First-principles data

- rhombohedral ScNbCS (No. 160), -1.6% uniaxial strain along [0001]: r²SCAN density of electronic states g(E) within roughly 0.2 eV on either side of the Fermi level 0.270 states/eV per atom, average Fermi velocity 3.392 10⁵ m/s, strain energy 3.103 meV atom⁻¹, σ (uniaxial, tension positive) -4.021 GPa
- hexagonal TiCu (No. 194): rVV10 density of electronic states g(E) within roughly 0.2 eV on either side of the Fermi level 1.618 states/eV per atom, average Fermi velocity 1.586 10⁵ m/s, degree of spin polarisation around E_F -32.64 %, c11 105.0 GPa, c12 119.6 GPa, c13 87.51 GPa
- monoclinic Nb3PtSi4 (No. 6): GGA-PBEsol density of electronic states g(E) within roughly 0.2 eV on either side of the Fermi level 0.483 states/eV per atom
- tetragonal Si3C2Ge (No. 119): GGA-PBEsol density of electronic states g(E) within roughly 0.2 eV on either side of the Fermi level 0.196 states/eV per atom
- CoNi2Cu3Sn2 (Pm): GGA-PBEsol density of electronic states g(E) within roughly 0.2 eV on either side of the Fermi level 0.601 states/eV per atom
- Ir3Al (Pm-3m), on the lattice of Ir3In: GGA-PBEsol density of electronic states g(E) within roughly 0.2 eV on either side of the Fermi level 1.139 states/eV per atom, average Fermi velocity 3.093 10⁵ m/s
- infinite-layer CaCuO2: GGA-PBE density of electronic states g(E) within roughly 0.2 eV on either side of the Fermi level 0.172 states/eV per atom, average Fermi velocity 6.755 10⁵ m/s
- CaTi2Pb2 (P4/nmm): GGA-PBEsol density of electronic states g(E) within roughly 0.2 eV on either side of the Fermi level 1.700 states/eV per atom
- hexagonal TiTaN2 (No. 187), at 8 GPa: SCAN density of electronic states g(E) within roughly 0.2 eV on either side of the Fermi level 0.409 states/eV per atom, average Fermi velocity 4.058 10⁵ m/s
- Ca3AuN (Pm-3m): GGA-PBEsol density of electronic states g(E) within roughly 0.2 eV on either side of the Fermi level 0.511 states/eV per atom, Voigt–Reuss–Hill shear modulus 33.54 GPa, aggregate Young's modulus Y (VRH) 84.76 GPa, c11 120.2 GPa, c12 29.53 GPa, c44 27.36 GPa
- Ru2Co3Ni3 (P-4m2): GGA-PBE density of electronic states g(E) within roughly 0.2 eV on either side of the Fermi level 1.506 states/eV per atom, degree of spin polarisation around E_F -8.47 %, largest on-site spin moment 1.457 μB
- rhombohedral NiFe (No. 166), +1% biaxial strain in the (0001) plane: GGA-PBE density of electronic states g(E) within roughly 0.2 eV on either side of the Fermi level 0.958 states/eV per atom, average Fermi velocity 3.333 10⁵ m/s, degree of spin polarisation around E_F -64.90 %, largest on-site spin moment 2.596 μB, mean biaxial stress (tension positive) 3.421 GPa [lab value: unstrained NiFe (alloy, Fm-3m): ordered moment 2.6 μB (for Fe, neutron diffuse scattering)]
- B1 aluminum arsenide, +1.5% biaxial strain in the (001) plane: GGA-PBE density of electronic states g(E) within roughly 0.2 eV on either side of the Fermi level 0.408 states/eV per atom, average Fermi velocity 7.336 10⁵ m/s, strain energy 4.915 meV atom⁻¹, mean biaxial stress (tension positive) 2.534 GPa
- CuMnP (P4/nmm), +1.2% uniaxial strain along [100]: GGA-PBE density of electronic states g(E) within roughly 0.2 eV on either side of the Fermi level 0.288 states/eV per atom, largest on-site spin moment 2.892 μB, strain energy 0.602 meV atom⁻¹, σ (uniaxial, tension positive) 1.532 GPa
- monoclinic MnTa2W2Cr (No. 12): GGA-PBEsol density of electronic states g(E) within roughly 0.2 eV on either side of the Fermi level 1.200 states/eV per atom, degree of spin polarisation around E_F 18.66 %, largest on-site spin moment 0.614 μB
- TiPtTe4 (P2/m), at 6 GPa: GGA-PBE density of electronic states g(E) within roughly 0.2 eV on either side of the Fermi level 0.572 states/eV per atom, largest on-site spin moment 0.000 μB